1. CuTaNbS4 (P3m1): r²SCAN+rVV10 free-carrier plasma energy without interband screening 2.47 eV, minimum unscreened plasma energy over polarizations 0.40 eV, ħω of the lowest plasmon 0.87 eV, width of the transparency window above the plasmon 0.82 eV, solar absorptance at zero transmittance 66 %, light transmittance τ_v of a 10 nm layer 44 %
2. Rb2HfI2Cl4 (I4/mmm): r²SCAN+rVV10 Bader partial charge averaged over Rb sites 0.87 e, Bader partial charge averaged over Hf sites 2.37 e, Bader partial charge averaged over I sites -0.62 e, Bader partial charge averaged over Cl sites -0.72 e
3. CaTi4S8 (R-3m): HSE06 magnitude of the largest Ti magnetic moment within atomic spheres 0.47 Bohr magnetons
4. MoGeAs (C2/m): r2SCAN volume per atom 16.9 A^3/atom
5. Ag6InSb (P-6m2): r2SCAN resistivity–mean free path product along the worst axis 17.0 ×10⁻¹⁶ Ω m²
6. CsYInSe3 (P2_1/m): r²SCAN+rVV10 Y 4d projected DOS at the Fermi level (states/eV per Y atom) 0.031, In 5s projected DOS at the Fermi level (states/eV per In atom) 0.19, In 5p projected DOS at the Fermi level (states/eV per In atom) 0.23, Se 4p projected DOS at the Fermi level (states/eV per Se atom) 0.21
7. K3Pm3ZrS8 (R-3m): r²SCAN+rVV10 effective mass of electrons 0.69 m_0
8. Sr2PdCu2 (C2/m): r2SCAN ε_2 at 3 eV excluding the intraband (Drude) term 7.8, ε_2 at 5 eV excluding the intraband (Drude) term 3.3
9. CaCu4P2 (P4_2/mnm): r2SCAN 450 nm reflectance 45 %, 550 nm reflectance 48 %, 633 nm reflectance 45 %, 650 nm reflectance 45 %
10. Sr2PtGa7 (P-4m2): r2SCAN first-neighbor distance r(Ga–Ga) 2.57 Å, minimum platinum–gallium bond distance d_min 2.57 Å, minimum strontium–gallium bond distance d_min 3.33 Å
11. FeCo2 (P-1): r2SCAN iron site moment 2.91 Bohr magnetons
12. U2Rh2Sn (P4/mbm): r2SCAN computed electronic band gap 0.00 eV [measured: band gap = 0 eV (metallic, no gap)]
13. Rb2ZnTiS4 (Fddd): r²SCAN+rVV10 m_e* (DOS) 2.5 m_0, effective density of states at the conduction band edge at room temperature 9.7e+19 cm⁻³, CB1–CB2 separation 0.00 eV, effective mass of a hole (m*_h) 2.0 m_0, valence band DOS mass 2.9 m_0, N_V (300 K) 1.2e+20 cm⁻³
14. C10H17O2PS (C2): r²SCAN+rVV10 shifted to the HSE06 gap n(589 nm) at 25° from c 1.66, n_b(589 nm) 1.67, n(589 nm) at 29° from the a axis 1.77
15. In2Sn (C2/m): r2SCAN real permittivity ε′ at 633 nm -37, optical dielectric constant (imaginary part, 633 nm) 26
16. CaLa5Pt6 (Immm): r2SCAN minimum lanthanum–platinum bond distance d_min 3.06 Å, minimum calcium–platinum bond distance d_min 3.22 Å
17. La2PdSi (P2_1/m): r2SCAN volume per atom 26.4 A^3/atom
18. pyrite-type cobalt phosphosulfide: HSE06 computed electronic band gap 2.08 eV [measured: CoPS (pyrite-type derivative, tetragonal): band gap = 0.4 eV (298 K)]
19. Mg3Al7Si4O22 (Amm2): r²SCAN shifted to the HSE06 gap refractive index along the a axis at 589 nm 1.61, n_b(589 nm) 1.62, refractive index at 589 nm for light polarized along c 1.62
20. Rb2VPoSe2 (C2/m): r2SCAN asymptotic Curie temperature -287 K
21. Zr2NiRuSb2 (I-42d): r2SCAN effective mass of electrons 0.79 m_0
22. EuAuAl (Pnma): r2SCAN computed E_gap with SO coupling 0.00 eV
23. C11H17Br2N3Zn (P-1): r²SCAN+rVV10 shifted to the HSE06 gap optical absorption edge at 1 μm⁻¹ (direct transitions only) 3.78 eV, computed blueshift of the absorption onset from the bandgap 0.25 eV, optical absorption edge at 10 μm⁻¹ (direct transitions only) 3.99 eV, 589 nm absorption coefficient due to k-conserving transitions 0.00 per μm, ideal solar conversion efficiency of a 0.5 micron thick PV cell without phonon-assisted absorption 0.6 %
24. PaO2 (Fm-3m): r2SCAN position of the reflectivity dip 490 nm, minimum reflectance of the dip 0.0 %
25. Sr2NiPdO5 (Cmc21): r²SCAN+U mean local plus induced spin moment per Ni atom 2 Bohr magnetons
26. ScTiAl (P6_3/mmc): r2SCAN absolute value of eQV_zz/h at the titanium nucleus 18.6 MHz, Ti NQR frequency ν_NQR (highest line) 3.99 MHz, electric field gradient V_zz at Al 0.91 ×10²¹ V/m², EFG asymmetry (Al) 0.00, absolute value of eQV_zz/h at the aluminum nucleus 3.23 MHz, Al NQR frequency ν_NQR (highest line) 0.970 MHz
27. ScGa2Si (P4/mmm): r2SCAN average QTAIM atomic volume of Sc 10.8 Å³, average QTAIM atomic volume of Ga 17.6 Å³, average QTAIM atomic volume of Si 20.4 Å³
28. KBa4Sb3O (I4/mcm): r²SCAN+rVV10 electric field gradient V_zz at K 2.15 ×10²¹ V/m², EFG asymmetry (K) 0.00, absolute value of eQV_zz/h at the potassium nucleus 3.13 MHz, K NQR frequency ν_NQR (highest line) 1.56 MHz, electric field gradient V_zz at Ba -7.97 ×10²¹ V/m², EFG asymmetry (Ba) 0.99
29. Ac2FePuO8 (P-1): r²SCAN+U shifted to the HSE06 gap n(589 nm) at 40° from the a axis 2.15, n(589 nm) at 42° from c 2.47, n(589 nm) at 52° from the a axis 2.51
30. RbPb2UBr8 (P2/m): r²SCAN+U volume per atom 39.3 A^3/atom
31. ScCo2SiB (I4mm): r2SCAN free-carrier plasma energy without interband screening 4.98 eV, minimum unscreened plasma energy over polarizations 4.28 eV, ħω of the lowest plasmon 8.06 eV, localized surface plasmon resonance quality factor −ε_1/ε_2 at 633 nm 0.17, solar absorptance at zero transmittance 43 %, light transmittance τ_v of a 10 nm layer 30 %
32. TaCu2 (P6/mmm): r2SCAN (remark: metallic, and in good metals electrons carry most of the heat) electronic thermal conductivity LσT at room temperature (Wiedemann–Franz) 60 W/m·K, B/G ratio 2.18, longitudinal sound velocity 4.95 km s⁻¹, S-wave velocity V_S 2.64 km s⁻¹, average speed of sound 2.95 km s⁻¹, Debye temperature T_D 369 K, κ_L,min 1.0 W/m·K